Computed values

* Al4RhIr2Ti in R-3m, No. 166: LDA (remark: not the ground state) magnetization M 0.07 μB/atom
* RuCo2Ir12 in I4/m, No. 87: PET-OMat-S (machine-learned potential) incompressibility 303 GPa
* Ca3Au9Sn2 in C2/m: PET-MAD-S 1.6 (machine-learned potential) (remark: doubtful: it relaxed to a cell whose proportions differ from the given one's by over 8%) Voigt–Reuss–Hill shear modulus 12.30 GPa, E_Hill 35.17 GPa, ν_VRH 0.429, polycrystalline P-wave velocity 2.929 km/s, polycrystalline transverse sound velocity 1.032 km/s, Debye temperature (elastic) 124.9 K
* PtCo8Nb3 in P3m1, No. 156, point defect Ta_Nb (next to 12 Co, 1 Nb and 3 Pt), 1 out of 9: PET-OMat-S (machine-learned potential) (remark: not the ground state) energy of substitution -0.24 eV
* SrZrPI in R3m, (11-20) surface, 4.0 Å film: HSE06 computed band gap Eg 0.28 eV
* zircon-type VScO4 in I4_1/amd, No. 141: DD-r²SCANH computed largest gap near EF 5.002 eV, computed E_gap (HOMO-LUMO) 5.002 eV; vs measured: optical gap 3.49 eV (77 K, lowest band of the luminescence excitation spectrum)
* Ga5FeRu4 in P4/mmm, No. 123: PET-OMat-S (machine-learned potential) formation energy -0.21 eV per atom
* hexagonal C40 TiSi2: PBEsol formation energy -0.66 eV per atom; vs measured: TiSi2 (Fddd): formation enthalpy -170.9 kJ/mol (powder, high-temperature calorimetry)
* NbHf2C3 in P-3m1, No. 164, point defect Ti_Nb, 1 out of 4: HSE06 energy of substitution -0.50 eV
* MgRb2HF3(100) slab in Immm, No. 71, thickness t = 8.1 Å: r2SCAN surface energy 0.39 J/m^2
* Nb3Ti13 in Amm2, No. 38: BEEF-vdW electronic density of states near the Fermi level (within about 0.4 eV) 1.460 states/eV per atom
* BiTa3K4O12 in Im-3m, No. 229, neutral point defect Vac_O (next to 2 Ta), 40-atom host supercell: HSE06 (remark: doubtful: the cell's symmetry or starting geometry may have kept it from a lower structure) computed largest gap near EF 1.568 eV, computed E_gap (HOMO-LUMO) 0.000 eV
* VRb3CO8 in Cm, No. 8, neutral point defect Va_O (site 5 of 6), 26-atom supercell, referenced to the pure elements: LDA (remark: doubtful: it includes the strain energy of another functional's geometry) formation energy E_f 0.53 eV
* WGeAs in C2/m: HISS computed band gap Eg 0.00 eV
* Co3Mn(0001) slab in R-3m, No. 166, thickness t = 15.8 Å: HSE06 computed band gap Eg 0.00 eV
* AlCo2Ta in Fm-3m, No. 225: PBEsol lattice parameter a 5.889 angstrom, volumetric mass density 10.60 g/cm3, avg. NN distance rNN 2.550 angstrom, average nearest-neighbor distance around Co (CN = 8) 2.550 angstrom; vs measured: a = 5.931 Å (powder, X-ray diffraction)
* Cd5MgSTe5 in P3m1, No. 156, neutral point defect Cd_Te (site 1 of 5), 36-atom host supercell: r2SCAN mean outward displacement of first-shell atoms from the defect site -0.008 angstrom, largest displacement of a host atom 0.220 angstrom
* MoLi2OF5 in Cm, No. 8, neutral point defect Mo_Li, 27-atom host supercell: PBEsol M_tot per cell 6 Bohr magnetons
* Ni2PtF8, (001) film, about 8 Å thick (on the ordered crystal's own axes), with Br for the outermost F: PBEsol+DMFT long-time d-shell moment in the paramagnet (maximum over sites) 1.928 Bohr magnetons, maximum equal-time d-shell moment 1.947 Bohr magnetons
* TaMoSe2Te2 in P3m1: HSE06 (remark: doubtful) highest spin magnetic moment among all atomic sites 0.574 Bohr magnetons
* Mg6RhPt in C2/m, neutral Rh vacancy, 32-atom cell, from the pure elements: PET-OMat-S (machine-learned potential) formation energy E_f 1.15 eV
* CuBS2 in I-42d, No. 122, point defect Pb_Cu, 1 out of 8: r2SCAN lattice parameter a 5.155 angstrom, c-axis length 8.883 angstrom, mean dopant–neighbour distance over the 4 closest atoms 2.639 angstrom, lattice volume change on a per-atom basis 4.937 %
* Al4PtSi in P4/mmm, No. 123, neutral point defect Pt_Al, 24-atom host supercell: HSE12s electronic density of states near the Fermi level (within about 0.4 eV) 0.263 states/eV per atom
* ordered Bi2S2.5Se0.5 in C2/m, No. 12: r2SCAN (remark: doubtful) directionally averaged hole effective mass (harmonic mean) 0.936 m0
* Bi2MgBaO5 in Immm, No. 71: optPBE-vdW directionally averaged hole effective mass (harmonic mean) 0.868 m0
* AuYSrSe3 in P2_1/m, No. 11: SOGGA11 cell volume per atom 26.9 A^3/atom
* plumboselite (Pb3SeO5), two-dimensional structure, thickness of 2 layers: r²SCAN+rVV10 avg. NN distance rNN 1.998 angstrom, out-of-plane distance between the outermost atoms 10.46 angstrom, mean layer spacing 5.371 angstrom
* Al6Cu2AgNi in Cm, No. 8, neutral point defect Ag_Al (site 3 of 6), 30-atom host supercell: optB88-vdW electronic density of states near the Fermi level (within about 0.4 eV) 0.225 states/eV per atom
* Ba2PN3(001) slab in P-1, No. 2, thickness t = 18.8 Å: HSE06 computed lowest direct bandgap 2.824 eV
* ZnRh5Mg2B2 in P4/mbm, No. 127, point defect Cd_Mg, 1 out of 8: vdW-DF3-opt1 electronic density of states near the Fermi level (within about 0.4 eV) 0.346 states/eV per atom
* InMn4Zr in F-43m, No. 216, point defect Nb_Zr, 1 out of 4: HSEsol (remark: doubtful: the result may owe much to the strain of another method's geometry) electronic density of states near the Fermi level (within about 0.4 eV) 0.432 states/eV per atom, degree of spin polarisation around EF 5.59 %, M_tot per cell 53.08 Bohr magnetons, highest spin magnetic moment among all atomic sites 3.587 Bohr magnetons
* Cu8VNb3 in C2/m, No. 12: r2SCAN volumetric mass density 8.724 g/cm3, avg. NN distance rNN 2.521 angstrom, lattice parameter a 8.660 angstrom, b 7.836 angstrom, c-axis length 4.724 angstrom, conventional unit cell angle β 95.66 °